Calculations on BaBe$_2$MgB$_2$O$_6$F$_2$ [P-3] with DFT (r2SCAN) yield a volume of 10.0 Å³/atom.
With DFT-PBEsol, we obtain for Rh$_3$NiAl$_6$ [Amm2] (at 8 GPa) a volume of 12.8 Å³/atom.
Calculations on BiSb [R3m] with hybrid DFT (HSE06) yield a volume of 33.2 Å³/atom.
With DFT-PBEsol, we obtain for K$_2$MnGeF$_6$ [R-3] (-1% biaxial strain in the (0001) plane) a volume of 15.3 Å³/atom.
Calculations on NaCdI$_3$ [R-3] with DFT (r2SCAN) yield a volume of 36.7 Å³/atom.
Calculations on SrMg6Zn4 [P-6m2] with HISS yield a volume of 21.8 Å³/atom.
With HSEsol, we obtain for IrCoNi$_4$Al$_6$ [I4mm] a volume of 11.7 Å³/atom.
Calculations on Rh$_5$Cu$_3$ [Cmmm] with DFT-PBEsol yield a volume of 12.9 Å³/atom.
With r2SCAN+D3(BJ), we obtain for WZr$_2$S$_4$Se$_2$ [P-6m2] a volume of 22.3 Å³/atom.
With DFT-PBEsol, we obtain for Ba$_2$TlPCl$_2$ [P-6m2] (+3% biaxial strain in the (0001) plane) a volume of 34.6 Å³/atom.
With DFT-PBEsol, we obtain for Ru$_2$CoPt$_4$Cu [P4/mmm] (-0.5% biaxial strain in the (001) plane) a volume of 13.6 Å³/atom.
Calculations on YbRu$_3$B$_2$ [P6/mmm] with DFT (r2SCAN) yield a volume of 12.9 Å³/atom. When YbRu3B2 (P6/mmm) is measured, the volume is 12.89 Å³/atom (diffraction).